Calculated properties

V2W3N5 (P-6m2) / PET-MAD-S 1.6 (machine-learned potential) / C44: 135.9 GPa
B2 RuAl (Pm-3m, No. 221) / optB88-vdW / C44: 114.8 GPa / Poisson's ratio (Hill): 0.282 / longitudinal wave velocity of the polycrystalline aggregate: 6.553 km/s / transverse sound velocity v$_{t}$ of the polycrystalline aggregate: 3.613 km/s / Debye characteristic temperature from elastic data: 501.6 K [observed: Poisson's ratio = 0.28 (polycrystal, experimental column of Table 8)]
fluorite-type Al2Cu (Fm-3m) / optB86b-vdW / C44: 63.02 GPa / Poisson's ratio (Hill): 0.259 / longitudinal wave velocity of the polycrystalline aggregate: 6.497 km/s / transverse sound velocity v$_{t}$ of the polycrystalline aggregate: 3.707 km/s / Debye characteristic temperature from elastic data: 487.5 K [observed: Al2Cu (I4/mcm): Poisson's ratio = 0.34, Debye temperature = 402 K (single crystal, from elastic constants, pulse-echo-overlap elastic constants at 4.2 K)]
intermetallic WMoCuAl$_{5}$ (P4/mmm, No. 123) / EAM (force field) / C44: 44.85 GPa
MgMnC$_{2}$O$_{6}$ (R-3, No. 148) / PET-OMat-S (machine-learned potential) / C44: 43.59 GPa / Poisson's ratio (Hill): 0.273 / longitudinal wave velocity of the polycrystalline aggregate: 7.189 km/s / transverse sound velocity v$_{t}$ of the polycrystalline aggregate: 4.019 km/s / Debye characteristic temperature from elastic data: 614.4 K
In$_{4}$GaSb$_{5}$ (indium gallium antimonide) (R3m, No. 160) / PET-OMAD-S (machine-learned potential) / C44: 18.17 GPa / Poisson's ratio (Hill): 0.288 / Vickers hardness H$_{V}$ from an empirical formula: 3.135 GPa / longitudinal wave velocity of the polycrystalline aggregate: 3.513 km/s / transverse sound velocity v$_{t}$ of the polycrystalline aggregate: 1.916 km/s / Debye characteristic temperature from elastic data: 197.5 K
Hg3STe2 (I-4m2) / DFT-PBE (remark: doubtful) / C44: 16.63 GPa / Poisson's ratio (Hill): 0.357 / longitudinal wave velocity of the polycrystalline aggregate: 2.714 km/s / transverse sound velocity v$_{t}$ of the polycrystalline aggregate: 1.279 km/s / Debye characteristic temperature from elastic data: 133.1 K
Ag2TaNbO6 (R3) / SevenNet-0 (machine-learned potential) / C44: 14.76 GPa / Poisson's ratio (Hill): 0.426 / longitudinal wave velocity of the polycrystalline aggregate: 4.419 km/s / transverse sound velocity v$_{t}$ of the polycrystalline aggregate: 1.585 km/s / Debye characteristic temperature from elastic data: 229.8 K